Calculated properties

According to MACE-MPA-0+D3(BJ) (machine-learned potential), ordered GaTe0.5Se0.5 in R3m has a volume of 27 Å³ per atom.
According to WC, LaCu2Ge2 in I4/mmm has a volume of 18 Å³ per atom.
According to PET-OMAD-S (machine-learned potential), ordered Sn0.25Ge0.75Se in C2/m has a volume of 23 Å³ per atom.
According to PBEsol, Pb6S5Se in C2/m has a volume of 26 Å³ per atom.
Measurements on unstrained BN (P63/mmc) find a volume of 9.04 Å³/atom (diffraction). According to GFN1-xTB (tight binding), hexagonal boron nitride (+2% uniaxial strain parallel to [11-20]) has a volume of 9 Å³ per atom.
At the PBE level, Na2YAuCl6 in Fm-3m (at 4 GPa) shows a volume of 27 Å³ per atom.
At the MACE-MPA-0 (machine-learned potential) level, Bi2AlFeO6 in R3 (-3% uniaxial strain parallel to [0001]) (remark: not the ground state) shows a volume of 12 Å³ per atom.
At the PET-MAD-S 1.6 (machine-learned potential) level, Ti8N5 in P-4m2 shows a volume of 12 Å³ per atom.
Experimentally, unstrained SiC (P3m1) has a volume of 10.35 Å³/atom (diffraction). At the r2SCAN level, 14H-silicon carbide (+0.8% uniaxial strain parallel to [1-100]) shows a volume of 10 Å³ per atom.
At the PBEsol level, ordered Ba0.5Sr0.5TiO3 in I4mm (biaxial ε∥ = +2.4%, (001) plane) shows a volume of 13 Å³ per atom.
At the PBE+U level, SrCuNiF6 in P-31c shows a volume of 14 Å³ per atom.
In the lab, CsPbI3 (Pnma) shows a volume of 44.51 Å³/atom (295 K, diffraction). According to LDA, cesium lead iodide in Pnma has a volume of 41 Å³ per atom.
According to PET-OMat-S (machine-learned potential), ordered CoGe0.25Si0.75 in R3 has a volume of 11 Å³ per atom.
According to PBEsol, ordered Ta0.5Nb0.5W in F-43m (at p = 6 GPa) has a volume of 16 Å³ per atom.
At the PBEsol level, YAgOSe in R3m shows a volume of 18 Å³ per atom.
At the PBEsol level, Ag2In in P63/mmc shows a volume of 19 Å³ per atom.